Simulation summary

According to r2SCAN+rVV10, hexagonal Ba3SbBO3 [No. 194] has a field gradient Vzz (Sb) of -0.051 ×10²¹ V/m², a field gradient's asymmetry (Sb) of 0.00, a quadrupole coupling size (Sb) of 0.669 MHz, a highest NQR line (Sb) of 0.201 MHz, a field gradient Vzz (B) of 2.67 ×10²¹ V/m² and a field gradient's asymmetry (B) of 0.00.

According to r2SCAN+rVV10 shifted to the HSE06 gap, Ga5I4Br [I4] has a refractive index at long wavelengths of 2.81, an electronic permittivity of 7.88, a refractive index at 589 nm of 3.28, a birefringence at long wavelengths of 0.001, a birefringence at 589 nm of 0.008 and an onset of direct absorption at 1 per μm of 1.89 eV.

According to HSE06, orthorhombic Au2Sr [No. 74] has a computed band gap of 0.00 eV.

According to HSE06, cubic ordered Mg0.75Cd0.25Se [No. 215] has a computed least direct gap of 3.03 eV, a computed band gap with spin-orbit coupling of 2.90 eV and a computed least direct gap with spin-orbit coupling of 2.90 eV.

According to HSE06, orthorhombic Er4O3Br4 [No. 25] (remark: 4f levels left out) has a computed band gap of 1.60 eV.

At the r2SCAN level, the 151Eu Mössbauer spectrum of orthorhombic EuSbO2I [No. 63] shows an isomer shift against EuF3 (Eu) of -13.1 mm/s, a quadrupole coupling (Eu) of 7.47 mm/s, a field gradient Vzz (Eu) of 5.95 ×10²¹ V/m² and a field gradient's asymmetry (Eu) of 0.45.

According to r2SCAN+U, NaCeIn2Br6 [R3] has a volume of 36.4 Å³/atom.

At the r2SCAN level, YPd2Ge [Pnma] shows a resistivity times mean free path along worst axis of 48.7 ×10⁻¹⁶ Ω m².

According to r2SCAN, rhombohedral ordered Mg0.5Zn0.5In [No. 166] has a width of hyperbolic range of 0.00 eV and a mean interband ε2 from 800 to 2500 nm of 57.

At the r2SCAN level, monoclinic MgSrBaSi2O7 [No. 4] shows a hole mass (along a) of 2.5 m_e, a hole mass (along b) of 23 m_e and a hole mass (along c) of 33 m_e.

According to r2SCAN+rVV10, HgAl2Te3Se [P1] has a band centre from the valence band top (filled shells, Te 5p) of -2.05 eV, an electrons per atom (filled shells, Se 4p) of 4.7 and a band centre from the valence band top (filled shells, Se 4p) of -2.57 eV.

At the r2SCAN level, monoclinic TlPtFr [No. 12] shows a reflectance (450 nm) of 42 %, a reflectance (550 nm) of 42 %, a reflectance (633 nm) of 43 % and a reflectance (650 nm) of 42 %.

At the r2SCAN level, orthorhombic Mg5Ca7Ba [No. 44] shows a states at the Fermi level of 0.92 per eV per atom.

At the r2SCAN shifted to the HSE06 gap level, trigonal IrCrSrO6 [No. 149] shows a refractive index at long wavelengths of 2.86, an electronic permittivity of 8.15, a refractive index at 589 nm of 2.86, a birefringence at long wavelengths of 1.202, a birefringence at 589 nm of 1.292 and an onset of direct absorption at 1 per μm of 1.74 eV.

At the r2SCAN level, AgScP2O7 [C2] shows a gap slope with pressure of 12.6 meV/GPa, a computed gap slope with log volume of -1.65 eV, a computed least direct gap slope with log volume of -2.16 eV and a hydrostatic bulk modulus of 131 GPa.

Experiment gives Mn3Si (Fm-3m) a volume of 11.67 Å³/atom (diffraction). According to r2SCAN, cubic Mn3Si [No. 223] has a volume of 12.7 Å³/atom.